Simulation summary

Formula, Space group, System, Theory, Volume per atom [Å^3/atom], observed
GaSiP, R3m, -, PET-MAD-S 1.6 (machine-learned potential), 20.2, -
Cl3F, Cmc21, -, PBEsol+D3, 21.2, -
tetragonal zircon BiVO4, I41/amd, -, OFR2, 14.2, volume = 14.63 Å³/atom (diffraction)
EuLaBa10, I4/mmm, -, MACE-MPA-0 (machine-learned potential), 57.7, -
CdZn3SSe2Te, P1, uniaxial [001] strain of -0.8%, PET-MAD-S 1.6 (machine-learned potential), 24.6, -
V2MgO6, C2/m, -, MACE-MPA-0 (machine-learned potential), 14.3, volume = 11.28 Å³/atom (diffraction)
Ba2SrMg2P4, C2/m, -, PET-OMAD-S (machine-learned potential), 25.6, -
Sn6SeTe5, C2/m, -, r²SCAN, 31.5, -